First-principles data

According to DFT-PBE, Sr2CuWO6 (I4/m) (-3% uniaxial strain along [100]) has a lattice constant c of 8.848 Å, a density of 6.749 g/cm³, a mean distance to the nearest neighbour of 2.079 Å, a shortest distance from Cu to its first shell of neighbours of 1.954 Å, a longest distance from Cu to its first shell of neighbours of 1.970 Å and a mean transverse strain of 1.158 %. In the lab, unstrained Sr2CuWO6 (I4/m) shows a = 5.429, c = 8.415 Å (diffraction).